Calculated properties

Task: estimate the PBE+D3(BJ) result for Ga2B2N3P [Pmm2] (at 2 GPa).
Answer: lattice constant a 2.647 Å, lattice constant b 2.866 Å, lattice constant c 11.33 Å, density 4.522 g/cm³, mean distance to the nearest neighbour 1.742 Å and shortest distance from Ga to its first shell of neighbours 1.849 Å

Task: estimate the r²SCAN+D3(BJ) result for GaSe [C2/m].
Answer: computed smallest direct gap 1.885 eV
Experiment gives GaSe (phase not stated) a smallest direct gap of 2.02 eV (single crystal, 298 K).

Q: What does MACE-MPA-0 (machine-learned potential) give for Pb2InNbO6 [Amm2]?
A: The bulk modulus is 81 GPa.

Task: estimate the PBEsol result for HfZrNb2O8 [Cm] (remark: doubtful: this method may have relaxed the cell to another structure than the given one).
Answer: density of states within about 0.4 eV of the Fermi level 0.251 states/eV per atom

Q: What does PBE give for TaNb3N4 [Pmm2] (+3% uniaxial strain along [010]) (remark: doubtful)?
A: The hole mass (harmonic mean over directions) is 0.203 m_e.

Task: estimate the PBE result for Ga2AlPAs2 [Imm2] (-0.5% biaxial strain in the (001) plane).
Answer: electron effective mass 0.07 electron masses

Q: What does PBEsol give for a 2D form of ZrSnSe4 (+1.2% uniaxial strain in its plane, at right angles to a shortest lattice vector)?
A: The work function is 5.83 eV.

Q: What does PBE give for WMoN [R3m]?
A: The volume is 12.2 Å³ per atom.

Task: estimate the MACE-MPA-0 (machine-learned potential) result for SnPbZrTiO6 [Pmm2] (remark: doubtful: it relaxed to a cell whose proportions differ from the given one's by over 8%).
Answer: volume 15.1 Å³ per atom

Q: What does PBE give for Na2CoHfO4 [C2/m]?
A: The mean distance from the Hf site to its 6 nearest neighbours is 2.107 Å.

Task: estimate the PBEsol result for MgZnO2 [P3m1] (remark: doubtful: it includes the strain energy of another functional's geometry).
Answer: energy relative to the Pmc21 structure 1.96 meV/atom

Q: What does PBE give for CoPd [R-3m]?
A: The volume is 13.4 Å³ per atom.

Q: What does PBEsol give for CdNiO2 [P3m1]?
A: The magnetic moment is 0.50 μB per atom.

Task: estimate the LDA result for AgLaI4 [Pmc21].
Answer: density 5.640 g/cm³, mean distance to the nearest neighbour 2.895 Å, lattice constant a 4.714 Å, lattice constant b 7.920 Å, lattice constant c 11.90 Å and mean distance from the Ag site to its 7 nearest neighbours 3.192 Å

Task: estimate the PBE result for Al4SbAs3 [P-43m].
Answer: computed smallest direct gap 0.751 eV

Task: estimate the PET-OMAD-S (machine-learned potential) result for Ge2SiN4 [Cc] (+3.6% shear strain between [100] and [010]).
Answer: energy relative to the unstrained cell 7.064 meV/atom and shear stress 5.750 GPa

Q: What does GFN1-xTB (tight binding) give for GeSi3C3Sn [P3m1] (at 1 GPa)?
A: The computed band gap is 0.00 eV.

Task: estimate the SevenNet-0 (machine-learned potential) result for Pb2SeTe [P3m1].
Answer: lowest optical phonon at the zone centre (negative if imaginary) 25.34 cm⁻¹

Q: What does r2SCAN give for MgNb2O6 [P2/c] (remark: doubtful: it includes the strain energy of another functional's geometry)?
A: The formation energy is -2.81 eV per atom.
When MgNb2O6 (Pbcn) is measured, the formation enthalpy is -2576 kJ/mol (powder, DSC heat of reaction of MgO with Nb2O5).

Task: estimate the PBEsol result for In2Ga3AlN6 [Cm] (-0.75% biaxial strain in the (100) plane).
Answer: lattice constant a 17.20 Å, lattice constant b 3.252 Å, lattice constant c 5.630 Å, density 6.137 g/cm³, mean distance to the nearest neighbour 1.946 Å and shortest distance from In to its first shell of neighbours 2.080 Å

Task: estimate the LDA result for Cu2In2HfSnO8 [Imm2] (remark: doubtful: it includes the strain energy of another functional's geometry).
Answer: formation energy -1.89 eV per atom

Q: What does PBEsol give for Ge3Sn [P-4m2]?
A: The bulk modulus is 59 GPa.

Q: What does PET-OMat-S (machine-learned potential) give for Zn2NiO3 [P-3m1]?
A: The elastic constant C44 is 58.91 GPa, the highest zone-centre vibration of the computed cell is 505.4 cm⁻¹, the Poisson's ratio (Hill average) is 0.330, the longitudinal speed of sound in a polycrystal is 6.285 km/s, the transverse speed of sound in a polycrystal is 3.167 km/s and the elastic Debye temperature is 492.0 K.

Task: estimate the rigid-ion Morse (force field) result for MnCoSn2O6 [R3] (-2.4% biaxial strain in the (0001) plane).
Answer: volume 11.3 Å³ per atom